Crystal  Space group  Case  Theory  Remark  Mean atomic volume [Å3/atom]  observed
rhombohedral Co3AsO7  R3m  -  PBE+U  -  11.9  -
Mo4SSe3Te4  P3m1  +0.8% biaxial strain in the (0001) plane  PBE+D3(BJ)  -  21.7  -
orthorhombic Gd2AlGe3  Pnma  -  PBE+U  -  21.8  -
delafossite copper indium oxide  -  -  revPBE  -  14.5  volume = 13.60 Å³/atom (diffraction)
monoclinic Al3PAsSb  Cm  -  PBE  -  24.7  -
tetragonal SiSn  I-4m2  -  r2SCAN+rVV10  -  21.4  -
trigonal Rb2ZnNiCl6  P-3m1  -  r2SCAN  -  25.3  -
trigonal Ba3SrNb2O9  P-3m1  +1% uniaxial strain along [0001]  PET-MAD-S 1.6 (machine-learned potential)  -  15.7  unstrained Ba3SrNb2O9 (P63/mmc): volume = 16.33 Å³/atom (diffraction)
cubic Na (elemental sodium)  Im-3m  -  AM05  -  36.7  volume = 37.71 Å³/atom (5 K, diffraction)
tetragonal Hf2Zr3N5  I4/mmm  -  LDA  -  11.4  -
CuSbF4  Cmmm  -  LDA  -  14.2  -
tetragonal YTi2Ga2Sb  P4mm  at 2 GPa  PBE  -  20.4  -
orthorhombic Ti2W5  Fmmm  +0.75% uniaxial strain along [001]  PBEsol  -  15.7  -
tetragonal Hf2SeSCl4  P4/mmm  -  PBE  -  31.8  -
rhombohedral W4CoAg  R-3m  -  PBEsol  -  15.9  -
rhombohedral Ag5AsBr2  R-3m  -  MACE-MPA-0 (machine-learned potential)  -  23.9  -
orthorhombic HfZrTi2O8  C222  +1.5% biaxial strain in the (001) plane  PET-OMat-S (machine-learned potential)  -  13.2  -
tetragonal CdSnO2  P4mm  -  LDA  -  15.7  -
BaTiTe2H2  Pmm2  +0.75% biaxial strain in the (100) plane  SevenNet-0 (machine-learned potential)  -  20.8  -
BiRuAl2Se6  R3  at 5 GPa  PBEsol  -  20.8  -
tetragonal Cs2LiSbBr6  P4/mmm  -  revPBE+D3(BJ)  -  35.1  -
tetragonal YNi2Ga2C  I4/mmm  -  PET-OMat-S (machine-learned potential)  -  15.3  -
GeSi3O8  C2  -1% uniaxial strain along [010]  rigid-ion Morse (force field)  -  14.3  -
orthorhombic AlB3N4  Pmm2  at 1.5 GPa  GFN1-xTB (tight binding)  doubtful: it relaxed to a cell whose proportions differ from the given one's by over 8%  10.5  -
tetragonal Cs2AgSbCl6 (caesium silver antimony chloride)  P4/mmm  -  PET-MAD-S 1.6 (machine-learned potential)  -  31.5  Cs2AgSbCl6 (Fm-3m): volume = 30.32 Å³/atom (213 K, diffraction)
orthorhombic In4GaP5  Imm2  -3.6% uniaxial strain along [001]  r2SCAN  -  24.3  -
SrCaF4  Imma  -  PBEsol  -  14.6  -
fluorite-type CoSi2  Fm-3m  at 3 GPa  GFN1-xTB (tight binding)  -  13.5  CoSi2 (Fm-3m) at ambient pressure: volume = 12.87 Å³/atom (diffraction)
tetragonal RuPb2  P4_2/mnm  -  PBE  -  26.9  -
monoclinic NbFe2As12  C2/c  -  PBE  -  18.5  -
trigonal HgZnS2  P3m1  -  LDA  -  21.5  -
tetragonal PtS (platinous sulfide)  P4_2/mmc  +3% biaxial strain in the (100) plane  PBEsol  -  18.9  unstrained PtS (P42/mmc): volume = 18.36 Å³/atom (diffraction)